We ran RPBE//rev-vdW-DF2 on the (111) surface of NiAl (space group Pm-3m) (outer planes as cut: Al/Ni/Al/Ni at depths of 0.0/0.8/1.7/2.5 Å) (remark: not checked against measurements) and found that its WF is 4.2 eV. When NiAl (CsCl structure (B2), Pm-3m) is measured, the work function is 4.81 eV ((110) face, photoemission low-energy cutoff).
When the gas-phase reaction SeH(NHtBu) → Se + tBuNH2 is calculated with PBE0-D3(BJ) (remark: not checked against measurements; the products need a change of spin), the single-step enthalpy barrier at 298 K is 137.0 kJ mol⁻¹ and the ΔS^‡ for one step at 298 K, 1 bar is -1 J/(mol K).
We ran DFT-LDA on GaN (wurtzite), Lu content 8.33% of cation sites (film orientation (0001), -2% biaxial strain, Ga44Lu4N48 simulation cell, one quasi-random structure) (remark: not checked against measurements) and found that its k_t² is 1.2 %.
We ran rev-vdW-DF2 on As substituting for one Rh atom at a depth of 1.8 Å in Rh(100) and found that its As height above the topmost atoms of the clean surface is -1.74 Å, its off-center displacement of As is 0.08 Å, its nearest-neighbor As–Rh distance is 2.58 Å, its atoms-in-molecules (AIM) charge of arsenic is 0.29 e and its maximum displacement of the host atoms is 0.02 Å.